Simulation summary

Formula & Space group & System & Method & Computed band gap [eV] & lab value \\
\hline
wurtzite aluminum antimonide & - & - & PBEsol & 0.96 & AlSb (F-43m): band gap = 1.6 eV \\
InGaN$_{2}$ & P3m1, trigonal & under biaxial strain of -1% in the (10$\bar{1}$0) plane & HSE06@PBE & 1.39 & In0.5Ga0.5N (alloy, wurtzite, P63mc): band gap = 1.75 eV (film, 295 K, optical absorption) \\